Computed values

| Compound | Symmetry | Case | Functional | Remark | VBM depth below vacuum [eV] | experimental value |
|---|---|---|---|---|---|---|
| RbKBi2O4 (rubidium potassium bismuth oxide) | C2, #5 | (100) slab, 16.3 Å film | HSE06 | - | 5.65 | - |
| HfSnO4 (hafnium tin oxide) | - | film, in (001) orientation,, about 10 Å thick (on the ordered crystal's own axes) | HSE06 | - | 7.85 | - |
| YWN3 (yttrium tungsten nitride) | Cmcm, #63 | (001) slab, 12.0 Å film | TM | - | 6.38 | - |
| KAuCl4 | P21/c | (001) surface, 12.0 Å film | HSE03 | - | 7.35 | - |
| BaAgP (barium silver phosphide) | P63/mmc, #194 | (11-20) slab, 6.6 Å film | r2SCAN+SOC | - | 3.58 | - |
| SnPt2Se6 (tin platinum selenide) | - | lead dopant on a tin site (Pb_Sn) in a sheet, 1 in 4 | HSE06 | - | 6.28 | - |
| KZnSb (potassium zinc antimonide) | P-6m2, #187 | (11-20) slab, 11.2 Å film | optPBE-vdW | - | 3.81 | - |
| GaAlN2 | Cm | (010) surface, 7.9 Å film | PBEsol | - | 5.79 | - |
| CdTiTeO6(11-20) slab | P312, #149 | 7.7 Å film | HSE06 | - | 8.43 | - |
| Fr5Br4I(100) slab | Immm, #71 | 5.2 Å film | TASK | - | 5.41 | - |
| Pb4SnSeTe4 | R-3m | (11-20) surface, 9.0 Å film | HSE06 | - | 4.89 | - |
| CdS (cadmium monosulfide) | Pmmn, #59 | (010) slab, 6.4 Å film | LDA | - | 6.14 | CdS (P63mc): ionisation energy = 7.26 eV (photoemission) |
| RbKSb2S4(100) slab | C2, #5 | 7.6 Å film | r²SCAN | - | 4.37 | - |
| La2Pd2O5 | P42/m | (101) surface, 8.5 Å film | r²SCAN | - | 4.72 | - |
| Cs2BaI4 (cesium barium iodide) | C2/m, #12 | (010) slab, 12.7 Å film | SG4 | - | 5.26 | - |
| Rb2AgTaS4 (rubidium silver tantalum sulfide) | Fddd, #70 | (010) slab, 6.8 Å film | LDA | - | 4.74 | - |
| ThCrS3 (thorium chromium sulfide) | Pnma, #62 | (001) slab, 5.8 Å film | HISS | not the ground state | 5.91 | - |
| AlSiTe | R-3m, #166 | 2D slab, 1 layer | HSE06 | - | 5.35 | - |
| CdSn4Se5 (cadmium tin selenide) | I4/m, #87 | (100) slab, 9.3 Å film | LDA | - | 4.58 | - |
| Cs2PdH4 (cesium palladium hydride) | P42/mnm, #136 | (100) slab, 15.3 Å film | BEEF-vdW | - | 4.30 | - |
| Na2CdSTe(11-20) slab | P3m1, #156 | 4.6 Å film | r²SCAN | - | 4.65 | - |
| In2Ga2S3Te3 | - | 2D slab | SCAN+rVV10 | doubtful | 5.18 | - |
| In2Al3Sb5 (indium aluminum antimonide) | I-4m2, #119 | (100) slab, 4.5 Å film | AM05 | - | 4.78 | - |
| β-RbCrCl3(110) slab | C2/m, #12 | 12.0 Å film | GAM | not the ground state | 3.97 | - |
| AsSe2 | C2, #5 | 2D slab, 2 layers | LDA | doubtful | 5.36 | - |
| Sr3As2 (tristrontium diarsenide) | Immm, #71 | (010) slab, 8.9 Å film | LDA | - | 2.63 | - |
| CaBi2O4 | Fdd2 | (010) surface, 6.0 Å film | HSE06 | - | 5.97 | - |
| BaBi2O6 (barium bismuth oxide) | Fddd, #70 | (010) slab, 8.1 Å film | PBEsol | - | 6.42 | - |
| In2PAs(010) slab | Cm, #8 | 4.2 Å film | PBEsol | - | 5.25 | - |
| Cu2InAlSe4 (copper indium aluminum selenide) | I-42m, #121 | (100) slab, 14.2 Å film | vdW-DF2 | - | 4.94 | - |
| Ca3Ga2O6 (calcium gallium oxide) | I4/mmm, #139 | (101) slab, 7.4 Å film | LDA | - | 5.58 | - |
| LiInS2 | Pna21 | (100) surface, 10.3 Å film | r2SCAN+D3(BJ)-ATM | - | 6.17 | - |